Computed values

Q: What does r²SCAN give for Mg2OS in Pmmn?
A: The bulk modulus B0 is 100 GPa.

Q: What does r²SCAN give for orthorhombic NaClO₄ in Cmcm?
A: The bulk modulus B0 is 26 GPa.

Task: estimate the r²SCAN+U result for Sr₂CoMoO₆ in P2₁/c.
Answer: bulk modulus B0 147 GPa

Q: What does r²SCAN give for HfRh5 in Cmmm?
A: The bulk modulus B0 is 249 GPa.

Task: estimate the r²SCAN result for TiNb₂B₂ in P4/mbm.
Answer: bulk modulus B0 228 GPa

Task: estimate the r²SCAN result for RbAg₃Se₂ in C2/m.
Answer: bulk modulus B0 33 GPa

Q: What does r²SCAN give for NdFe₄B₄ in P4₂/n?
A: The bulk modulus B0 is 158 GPa.

Task: estimate the r²SCAN result for Rh₃PtBi₄ in P2/m.
Answer: bulk modulus B0 123 GPa

Task: estimate the r²SCAN result for Ru2VGa in P4/mmm.
Answer: bulk modulus B0 252 GPa

Task: estimate the r²SCAN result for TiVB₄ in Immm.
Answer: bulk modulus B0 277 GPa

Task: estimate the r²SCAN+rVV10 result for La6SnSb2Te3 in C2/m.
Answer: bulk modulus B0 57 GPa

Task: estimate the r²SCAN result for MgHfIr₄Zn₂ in P4/mmm.
Answer: bulk modulus B0 210 GPa

Q: What does r²SCAN give for Rh₄SiP in R-3m?
A: The bulk modulus B0 is 235 GPa.

Task: estimate the r²SCAN result for La2ScMgO in P4/mmm.
Answer: bulk modulus B0 57 GPa

Q: What does r²SCAN+rVV10 give for In₂S₃ in Imm2?
A: The bulk modulus B0 is 30 GPa.
In the lab, In2S3 (I41/amd) shows a bulk modulus of 57 GPa (powder, 300 K, synchrotron X-ray diffraction in a diamond anvil cell).

Q: What does r²SCAN give for HfRhIn in P-62m?
A: The bulk modulus B0 is 153 GPa.

Q: What does r²SCAN+rVV10 give for BiSb₃Te₆ in Cm?
A: The bulk modulus B0 is 30 GPa.
Measurements on Bi0.5Sb1.5Te3 (alloy, R-3m) find a bulk modulus of 43.7 GPa (initial sample before powdering, 4 mass% excess Te, ultrasonic).

Task: estimate the r²SCAN result for TbCo₃B₂ in P6/mmm.
Answer: bulk modulus B0 208 GPa

Q: What does r²SCAN give for SrLa2Pd4Ge4 in Immm?
A: The bulk modulus B0 is 92 GPa.

Task: estimate the r²SCAN result for MnPd4Al5 in P4/mmm.
Answer: bulk modulus B0 148 GPa

Task: estimate the r²SCAN+rVV10 result for MnHfTe₄ in P2/m.
Answer: bulk modulus B0 30 GPa

Task: estimate the r²SCAN result for NdGaGe₂O₇ in P2₁/c.
Answer: bulk modulus B0 146 GPa

Q: What does r²SCAN give for Sc₃CuC₄ in Immm?
A: The bulk modulus B0 is 163 GPa.

Task: estimate the r²SCAN result for LaMg₃Zn₃ in P6₃/m.
Answer: bulk modulus B0 45 GPa